[r2SCAN+D3(BJ)] SnPtS₄ in P3̄m1: average volume per atom = 20.8 Å^3/atom
[MVS] Ga₂Sb in P6₃/mmc (remark: doubtful): N(E) within ~0.2 eV of EF = 0.333 states/eV per atom
[HISS] Pd₅AgS in P4/mmm (remark: doubtful): N(E) within ~0.2 eV of EF = 0.317 states/eV per atom
[r²SCAN] ordered Na₀.₅Li₀.₅Se in P6̄m2: ρ_calc = 3.369 g/cm³, average nearest-neighbor distance ⟨dNN⟩ = 2.650 Å, unit-cell parameter a = 4.351 Å, cell length c = 5.648 Å, mean distance between the Se site and its first-shell neighbors = 2.412 Å
[r²SCAN] SrZnAgSn₂ in I4̄m2: ρ_calc = 6.589 g/cm³, average nearest-neighbor distance ⟨dNN⟩ = 2.925 Å, unit-cell parameter a = 4.618 Å, cell length c = 11.78 Å, average nearest-neighbor distance at the 4-coordinate Zn site = 2.766 Å
[PBEsol] PdZn₅ in P6̄2m: average volume per atom = 13.7 Å^3/atom
[rVV10] Hf2TiSe6 in R-3, +1.5% biaxial strain in the (0001) plane: energy difference ΔE with respect to the unstrained lattice = 4.174 meV per atom, ⟨σ∥⟩ (tension positive) = 1.805 GPa
[r²SCAN] A15 Ta₃Sb: frequency of the lowest Γ-point optical mode (negative values denote imaginary frequencies) = 89.22 1/cm
[AFQMC] CsRbTe in F4̄3m: average volume per atom = 54.5 Å^3/atom
[r²SCAN] ordered In₀.₅Al₀.₅P₀.₂₅Sb₀.₇₅ in R3m, (0001) in-plane biaxial strain of -3%, no out-of-plane cell relaxation: frequency of the lowest Γ-point optical mode (negative values denote imaginary frequencies) = 25.82 1/cm
[r2SCAN-L] TiRh2Zn in Pmmm: ΔEf = -0.75 eV atom⁻¹
[PET-OMAD-S (machine-learned potential)] ScInAlN₃ in P3̄m1: elastic stiffness coefficient c44 = 121.4 GPa, Poisson's ratio νH in the Hill approximation = 0.223, polycrystalline longitudinal sound velocity = 8.029 km/s, speed of sound (shear waves, polycrystal) = 4.793 km/s, Debye temperature from elastic wave velocities = 717.9 K
[r²SCAN] Mn₃Al in Fm3̄m (remark: not the ground state; doubtful; without LO-TO splitting): highest-frequency Γ mode without LO–TO splitting = 350 1/cm
[PBEsol] In₂GaAlP₃Bi in Cm (remark: without LO-TO splitting): highest-frequency Γ mode without LO–TO splitting = 378 1/cm
[HSE06+D3] Cd₂Ga₂S₅ in P3̄m1, with the lattice vectors of Mg₂Ga₂S₅ (remark: without LO-TO splitting): highest-frequency Γ mode without LO–TO splitting = 479 1/cm
[r2SCAN+SOC] BaCd3S4 in P4/mmm, at 2 GPa: average volume per atom = 23.2 Å^3/atom
[PBEsol+SOC] HfScCu in I4mm, with the lattice vectors of HfTiCu: N(E) within ~0.2 eV of EF = 1.259 states/eV per atom, ⟨vF⟩ = 2.243 10⁵ m/s
[PBEsol] CsIn₄Br₅ in I4/m, with the lattice vectors of CsIn₄I₅ (remark: without LO-TO splitting): highest-frequency Γ mode without LO–TO splitting = 101 1/cm
[PBEsol] LaBiInS₄Cl in Cm: Voigt–Reuss–Hill shear modulus = 28.99 GPa, isotropic Young's modulus in the Voigt–Reuss–Hill (VRH) scheme = 73.16 GPa, highest Gamma-point phonon wavenumber of the calculated cell = 294.5 1/cm, mixing enthalpy with respect to C2/m Bi₂InS₄Cl and C2/m La₂InS₄Cl = -11.19 meV per atom, Poisson's ratio νH in the Hill approximation = 0.262, polycrystalline longitudinal sound velocity = 3.979 km/s
[DD-RSH-CAM] K₂Li₂SnTe₄ in C222: computed bandgap energy = 2.09 eV
[PET-OMat-S (machine-learned potential)] ZrTi₅C₆ in P3̄m1: average volume per atom = 10.7 Å^3/atom
[r²SCAN] ordered ZnSn₀.₅Si₀.₅N₂ in I4̄, -1% equibiaxial strain in (001): average volume per atom = 11.7 Å^3/atom
[PET-OMAD-S (machine-learned potential)] Ba2Y2AsP in Imma: average volume per atom = 35.4 Å^3/atom
[GFN1-xTB (tight binding)] NiSi2 in Fm-3m, +3.6% biaxial strain in the (111) plane, other dimensions held: frequency of the lowest Γ-point optical mode (negative values denote imaginary frequencies) = 104.5 1/cm
[SCAN] TiCu2Ga in Fm-3m: ΔEf = -0.32 eV atom⁻¹
[rVV10] 1T-ZrS2 in P-3m1: average volume per atom = 23.1 Å^3/atom
[r2SCANh] NaCu₂PSe₄ in I4̄2m: average volume per atom = 22.3 Å^3/atom
[GW (G₀W₀@HSE06)] Ag₃AuSe₂ in R3̄c: computed bandgap energy = 0.99 eV; vs measured: Ag3AuSe2 (I4132): band gap 0.9 eV (powder, diffuse reflectance)
[r²SCAN] WTi in Fd-3m: electron-phonon coupling constant λ = 0.830, electron mean free path at 300 K = 2.500 nm
[HISS] PbHfO₃ in C2/m: highest Gamma-point phonon wavenumber of the calculated cell = 654.1 1/cm
[optB86b-vdW] NiCuAl2 in R3m: average volume per atom = 13.0 Å^3/atom
[PBEsol] MgNb2O6 in C2/m: average volume per atom = 12.3 Å^3/atom; vs measured: MgNb2O6 (Pbcn): volume 11.31 Å³/atom (diffraction)